Computed values

[PET-OMAD-S (machine-learned potential)] V2MoAl (P42/mmc, No. 131): mean atomic volume = 13.9 Å³ per atom
[HSE06] PdPtF6 (R-3, No. 148), +0.5% uniaxial strain along [0001] (remark: doubtful: it relaxed to a cell whose proportions differ from the given one's by over 8%): mean atomic volume = 14.6 Å³ per atom; vs observed: unstrained PdPtF6 (R-3): volume = 13.11 Å³/atom (diffraction)